First-principles data

1. Ba<sub>5</sub>(BO<sub>3</sub>)<sub>3</sub>F (Pnma): HSE06 formation energy per atom -3.00 eV/atom
2. A15 Nb<sub>3</sub>Pb: revPBE formation energy per atom 0.13 eV/atom [lab value: formation enthalpy = -41.6 kJ/mol, or -0.1078 eV/atom (high-temperature direct synthesis calorimetry)]
3. Sc5Ge3 (P63/mcm): optB86b-vdW formation energy per atom -0.90 eV/atom
4. monoclinic chromous sulfide: optB88-vdW formation energy per atom -0.60 eV/atom [lab value: formation enthalpy = -155.6 kJ/mol (monoclinic, 298 K)]